In<sub>16</sub>Co<sub>7</sub>Dy<sub>2</sub> (Cmmm) by PBE -> a 12.00 Å, unit-cell parameter b 19.72 Å, c-axis length 4.300 Å
Sc5Al2N7 (R-3m), +2% uniaxial strain along [0001] by PBE -> a 3.109 Å, c-axis length 54.22 Å, ρ 4.135 g/cm³, average nearest-neighbor distance ⟨d<sub>NN</sub>⟩ 2.197 Å, shortest center-to-vertex distance in the Sc coordination polyhedron 2.243 Å, largest Sc–ligand distance in the first coordination shell 2.244 Å
RbKHgO2 (I4mm), -2.4% uniaxial strain along [001] by PBE -> ε(0) 7.9
YSc2InN4 (Pmm2), +2% biaxial strain in the (001) plane by WC -> electron effective mass m* 0.26 m₀
PbMg<sub>7</sub>Se<sub>6</sub>Te<sub>2</sub> (Amm2) by PET-OMat-S (machine-learned potential) -> frequency of the lowest Γ-point optical mode (negative values denote imaginary frequencies) 23.64 cm⁻¹
rutile TiO2 (P42/mnm), -1.5% biaxial strain in the (110) plane by GFN1-xTB (tight binding) -> strain energy E<sub>s</sub> 5.003 meV per atom, mean in-plane normal stress in the tension-positive convention -5.971 GPa
W2MoGeSi5 (Cm), +1% biaxial strain in the (001) plane by PBEsol -> near-Fermi-level density of states (DOS, window half-width ≈ 0.2 eV) 0.108 states/eV per atom, strain energy E<sub>s</sub> 4.620 meV per atom, mean in-plane normal stress in the tension-positive convention 5.354 GPa
Li5Ag3MnO6 (Cc) by PBE+U -> calculated lowest unoccupied minus highest occupied band energy on the Brillouin-zone sampling grid (can exceed the band gap, 0 if smaller than 0.1 eV) 0.46 eV
MoCr<sub>2</sub>O<sub>9</sub> (Cmmm), at the lattice parameters of W<sub>2</sub>MoO<sub>9</sub> by PBEsol -> average nearest-neighbor distance ⟨d<sub>NN</sub>⟩ 1.870 Å, average distance from the Cr site to its 6 nearest neighbors 1.878 Å
Ge<sub>2</sub>SSe<sub>3</sub> (P3m1) by PBE+D3(BJ) -> volume 21.6 Å3/atom
beta-mercury sulfide by r2SCAN -> longitudinal acoustic velocity (polycrystalline average) 3.247 km s⁻¹, transverse elastic wave velocity in the polycrystal 1.409 km s⁻¹, Debye characteristic temperature from elastic data 159.6 K; vs experimental value: HgS (cinnabar, P3121): longitudinal speed of sound 2.4 km/s, transverse speed of sound 1.27 km/s; HgS (phase not stated): Debye temperature 152 K (calorimetric, extrapolated to 0 K)
GaNiAgCu (F-43m) by SevenNet-l3i5 (machine-learned potential) -> stiffness matrix element C11 132.1 GPa, stiffness matrix element C12 133.0 GPa, stiffness matrix element C44 51.35 GPa
Si2C3 (Imma), at 9 GPa by PBEsol -> largest C–ligand distance in the first coordination shell 1.699 Å, volumetric change -3.934 %
CsVMo2O8 (P-3m1), at 4 GPa by PBEsol -> volumetric change -10.18 %
BiCuH<sub>4</sub> (Cmmm), at 2 gigapascals by r2SCAN+D3(BJ)-ATM -> calculated energy gap 0.00 eV
HfCdSi<sub>2</sub>O<sub>7</sub> (C2) by revPBE -> formation enthalpy -2.51 eV atom⁻¹
PtZrSb<sub>2</sub>Br<sub>2</sub> (Pm) by rVV10 -> volume 27.2 Å3/atom
manganese telluride (MnTe), two-dimensional crystal by LDA -> spin polarization near the Fermi level 52.52 %, highest spin magnetic moment among all atomic sites 1.504 Bohr magnetons
rock-salt TiC (Fm-3m), at 3 GPa by MEAM (force field) -> volume 10.7 Å3/atom; vs experimental value: TiC (Fm-3m) at ambient pressure: volume 10.13 Å³/atom (diffraction)
CoSr<sub>2</sub>LiN<sub>2</sub> (P4<sub>2</sub>/mnm), opposite spins on successive (001) layers by PBE -> magnetic moment per atom 0.00 μB/atom
AgLaOSe (P3m1) by r2SCAN -> volume 23.6 Å3/atom
LiNa<sub>4</sub>Br<sub>5</sub> (I4/mmm) by PBE (remark: without LO-TO splitting) -> highest-frequency Γ mode without LO–TO splitting 228 cm⁻¹
Ru3Ir (Pmm2), +0.75% biaxial strain in the (010) plane by LAK -> calculated energy gap 0.00 eV
MgS (F-43m) by PBEsol+U -> calculated minimum direct band gap 3.214 eV
Sn<sub>6</sub>S<sub>3</sub>Se<sub>2</sub>Te (P2/m) by PET-OMat-S (machine-learned potential) -> Hill-averaged shear modulus G<sub>H</sub> 22.07 GPa, isotropic Young's modulus in the Voigt–Reuss–Hill (VRH) scheme 57.53 GPa
α-calcium pentafluoroaluminate by PBE+D3(BJ) -> harmonic average of the effective mass of holes over crystal directions 5.046 m₀
GaInPAs (P3m1), +1.5% axial strain in the [0001] direction by PBEsol -> calculated energy gap 0.18 eV
Al<sub>5</sub>Ga<sub>3</sub>N<sub>8</sub> (Pm) by PBEsol -> calculated minimum direct band gap 3.155 eV
Al<sub>8</sub>Fe<sub>4</sub>Th (I4/mmm) by MACE-MPA-0 (machine-learned potential) -> formation enthalpy -0.40 eV atom⁻¹
Hf<sub>3</sub>Ge<sub>2</sub> (P6<sub>3</sub>/mmc) by PET-OMAD-S (machine-learned potential) (remark: without LO-TO splitting) -> highest-frequency Γ mode without LO–TO splitting 244 cm⁻¹
CuPt-ordered AlGaAs<sub>2</sub>, -1.5% axial strain in the [0001] direction by LDA -> average transverse strain 0.330 %
Ta<sub>3</sub>W<sub>4</sub> (I4mm) by MACE-MPA-0 (machine-learned potential) (remark: without LO-TO splitting) -> highest-frequency Γ mode without LO–TO splitting 169 cm⁻¹